First-principles data

compound	space group	system	functional	remark	result	measured
As2O7Zn2	C2/c	-	DFT-PBEsol	doubtful: two programs disagree under PBEsol	calculated band gap 2.00 eV	-
HfO4Sr2	Pbam	+1.5% (001) biaxial strain	r2SCAN+D3(BJ)-ATM	-	volume 15.1 Å³ per atom	-
AlAu6Mg	Fm-3m	-	DFT-r2SCAN	-	density 15.04 g/cm³; mean distance to the nearest neighbour 2.887 Å; lattice constant a 8.165 Å; mean distance from the Au site to its 12 nearest neighbours 2.887 Å	-
AgHg2SScSe3	Cm	at the lattice parameters of AgHg2GaSe3S	DFT-PBEsol	without LO-TO splitting	top optical phonon 353 cm⁻¹	-
Hf3SnZn2	P4/mmm	-	r2SCAN-L	-	energy of formation -0.15 eV per atom	-
B2CLuNi2	I4/mmm	+0.5% uniaxial deformation along [001]	PET-MAD-S 1.6 (machine-learned potential)	-	energy relative to the unstrained cell 0.174 meV/atom; uniaxial stress, positive in tension 1.091 GPa	-
As4BeMgSn2	I-4	-	DFT-r2SCAN	without LO-TO splitting	top optical phonon 479 cm⁻¹	-
S4Se6Sn4Ti	P3m1	-	r2SCAN+rVV10	-	volume 24.3 Å³ per atom	-
Al5Cu	P-62m	-	r2SCAN+rVV10	-	volume 15.1 Å³ per atom	-
La2Pt	I4/mcm	at the lattice parameters of La2Ni	DFT (LDA)	-	calculated band gap 0.00 eV	-
CdScSe2	R-3m	-	HISS	-	lowest optical phonon at the zone centre (negative if imaginary) 48.19 cm⁻¹	-
ordered TiSiTe0.5Se0.5	P4mm	-	DFT-r2SCAN	doubtful: it relaxed to a cell whose proportions differ from the given one's by over 8%	lowest optical phonon at the zone centre (negative if imaginary) 84.83 cm⁻¹	-
AuBaGa2Si	I4mm	-	PET-OMat-S (machine-learned potential)	-	shear modulus (Hill average) 30.48 GPa; Young's modulus (Hill average) 77.03 GPa; elastic constant C11 80.08 GPa; elastic constant C12 40.22 GPa; elastic constant C13 38.87 GPa; elastic constant C33 93.98 GPa	-
CNV2	P-6m2	-	PET-OMat-S (machine-learned potential)	-	bulk modulus 246 GPa	-
Pt3Pd	I4/mmm	-1.5% biaxial strain in the (001) plane	DFT-r2SCAN	-	lowest optical phonon at the zone centre (negative if imaginary) 98.87 cm⁻¹	-
Ge2Li3Rh6Si	Immm	-	DFT-PBEsol	-	bulk modulus 197 GPa	-
CsF5RbSb	Amm2	under biaxial strain of +1.6% in the (100) plane, other dimensions fixed	DFT-HSE06	-	calculated band gap 6.07 eV	-
HInO2	R3m	-	AM05	-	volume 11.0 Å³ per atom	HInO2 (Pmn21): volume 9.80 Å³/atom (diffraction)
CdYZn4	P6/mmm	-	MACE-MPA-0 (machine-learned potential)	-	energy of formation -0.27 eV per atom	-
Ga4InN4Sb	Cm	-	SCAN+rVV10	-	calculated band gap 0.00 eV	-
L12 AgCu3	Pm-3m	-	PET-OMAD-S (machine-learned potential)	-	volume 12.7 Å³ per atom	-
CdGa2O4	P-42m	-	DFT-HSE06	without LO-TO splitting	top optical phonon 693 cm⁻¹	-
GaIn6P7	R3m	at the lattice parameters of In6GaAs7	DFT-HSE06	-	calculated smallest direct gap 0.719 eV	-
SrTe	R3m	-	TM	-	calculated band gap 1.83 eV	SrTe (Fm-3m): smallest direct gap 3.6 eV (optical spectroscopy)